* tetragonal TiPbO3: PBEsol a-axis length 3.876 Å, c lattice constant 4.188 Å, density 8.000 g/cm3, avg. NN distance r_NN 1.999 Å; vs experiment: a = 3.905 Å (tetragonal perovskite, 293 K), density 7.9 g/cm³ (single crystal)
* CdAs (No. 61): PBE a-axis length 6.106 Å, cell length b 7.939 Å, c lattice constant 8.170 Å, density 6.284 g/cm3, avg. NN distance r_NN 2.577 Å, min. NN distance for Cd 2.677 Å; vs experiment: a = 5.993, b = 7.819, c = 8.011 Å (powder, X-ray diffraction, on the paper's own axes), density 6.63 g/cm³ (orthorhombic)
* Pt4SiGe3 (No. 6), +3% (100) biaxial strain, out-of-plane dimension fixed: PBEsol theoretical band gap 0.00 eV
* PbSe, freestanding sheet, uniaxially strained in-plane by +1%, normal to a shortest lattice vector, remaining dimensions unchanged: rVV10 EA 3.49 eV
* Lu4Se3S (No. 221): r2SCAN V/N 21.3 A^3/atom
* Sn4Ge3Si5 (No. 8): PBEsol V/N 26.6 A^3/atom
* BN, freestanding sheet, ε_biax = +1.5% in plane: PBEsol (remark: without LO-TO splitting) ω_max(Γ) 1284 1/cm
* LuCl3 (No. 176): PBEsol density 4.926 g/cm3, avg. NN distance r_NN 2.640 Å, a-axis length 7.754 Å, c lattice constant 3.642 Å, average nearest-neighbor distance at the 9-coordinate Lu site 2.822 Å; vs experiment: LuCl3 (C2/m): density 3.98 g/cm³ (given as specific gravity)
* rock-salt LaN (Fm-3m): PBEsol shear modulus (VRH average) 69.69 GPa, E_Hill 177.2 GPa, elastic constant C11 220.9 GPa, elastic constant C12 83.39 GPa, elastic constant C44 70.32 GPa, ν (Hill average) 0.272
* SnO (No. 36): vdW-DF formation energy -1.34 eV/atom; vs experiment: SnO (P4/nmm): formation enthalpy -285 kJ/mol (298 K)
* NbTaP2 (No. 187): PET-OMat-S (machine-learned potential) elastic constant C44 67.48 GPa
* Ge3Si3N8 (C2): SevenNet-0 (machine-learned potential) θ_D^el 749.9 K